{"formula": "Cs₂AgNbS₄", "sg": "Fddd", "xc": "r2SCAN+rVV10", "mean atomic volume [Å³/atom]": 31.7, "experiment": "volume 32.21 Å³/atom (diffraction)"}
{"formula": "LiAlTe₂ (lithium aluminum telluride)", "sg": "I-42d", "xc": "DFT (r2SCAN)", "net magnetic moment μ [μB/atom]": 0.00}
{"formula": "CsPbBiBr₆", "sg": "P2₁", "case": "gap: HSE06, wavelength: 589, thickness: 500", "xc": "an independent-particle absorption spectrum (r2SCAN+rVV10, shifted to HSE06's gap)", "calculated absorption onset relative to the band gap [eV]": 0.09, "spread in the absorption edge across light polarizations [eV]": 0.11, "linear absorption coefficient at a wavelength of 589 nm [per μm]": 0.00, "photovoltaic efficiency limit for an absorber thickness of 500 nm [%]": 0.1, "RI at 589 nm": 2.25, "birefringence at a wavelength of 589 nm": 0.038}
{"formula": "Fe₂GeS₄ (iron germanium sulfide)", "sg": "Pmn2₁", "xc": "DFT (r2SCAN)", "ρ [g cm⁻³]": 3.50, "formation energy ΔE_cp relative to the most competing phases [meV atom⁻¹]": 28, "cohesive energy per atom [eV/atom]": 4.05}